Simulation summary

We ran PET-OMAD-S (machine-learned potential) on WMoN2 (space group P3m1) (P3m1 order with 6% unlike pairs) and found that its volume is 9.9 Å³ per atom.

We ran MACE-MPA-0 (machine-learned potential) on rhombohedral Sc2LaAlO6 (space group R3) (under 9 GPa) and found that its volume is 11.6 Å³ per atom.

We ran WC on tetragonal LaCuOS (space group P4/nmm) (+3% uniaxial deformation along [110]) and found that its volume is 16.6 Å³ per atom. Experimentally, unstrained LaCuOS (P4/nmm) has a volume of 17.00 Å³/atom (diffraction).

When rhombohedral MgZnTe2 (space group R3m) is calculated with PET-OMAD-S (machine-learned potential), the volume is 30.6 Å³ per atom.

We ran GGA-PBEsol on tetragonal InBi (space group P4/nmm) and found that its volume is 29.2 Å³ per atom. When it is measured, the volume is 29.88 Å³/atom (diffraction).

We ran PET-MAD-S 1.6 (machine-learned potential) on trigonal GaAl2N3 (space group P3m1) and found that its volume is 10.7 Å³ per atom.

We ran GGA-PBE on hexagonal Sn (space group P6_3/mmc) and found that its volume is 36.5 Å³ per atom. As measured, Sn (I41/amd) has a volume of 27.05 Å³/atom (diffraction).

When Ru2FeV (space group Fm-3m) is calculated with r²SCAN, the volume is 13.3 Å³ per atom.

We ran GGA-PBEsol on cubic PrAu2Cd (space group Fm-3m) ((001) in-plane biaxial strain of +1.5%) (remark: not the ground state) and found that its volume is 21.5 Å³ per atom.

When Al3GaO6 (space group Cm) is calculated with PET-OMAD-S (machine-learned potential), the volume is 9.8 Å³ per atom.

We ran GGA-PBEsol on orthorhombic ScGaN2 (space group Pmc2_1) and found that its volume is 12.7 Å³ per atom.

When AsNbO4 (space group Pna21) (+0.8% uniaxial strain along [001]) is calculated with MACE-MPA-0 (machine-learned potential), the volume is 14.4 Å³ per atom.

We ran GGA-PBEsol on rhombohedral NbBGe2 (space group R3m) (under 5 GPa) and found that its volume is 14.5 Å³ per atom.

When cubic CsPbF3 (+1.5% uniaxial deformation along [001]) is calculated with PET-MAD-S 1.6 (machine-learned potential), the volume is 22.8 Å³ per atom. Experimentally, unstrained CsPbF3 (Pm-3m) has a volume of 22.12 Å³/atom (diffraction).

We ran r²SCAN on marcasite-type OsP2 and found that its volume is 14.8 Å³ per atom. Experimentally, it has a volume of 14.64 Å³/atom (diffraction).

We ran SevenNet-l3i5 (machine-learned potential) on monoclinic AlNbO4 ((001) in-plane biaxial strain of -1.5%) and found that its volume is 12.0 Å³ per atom.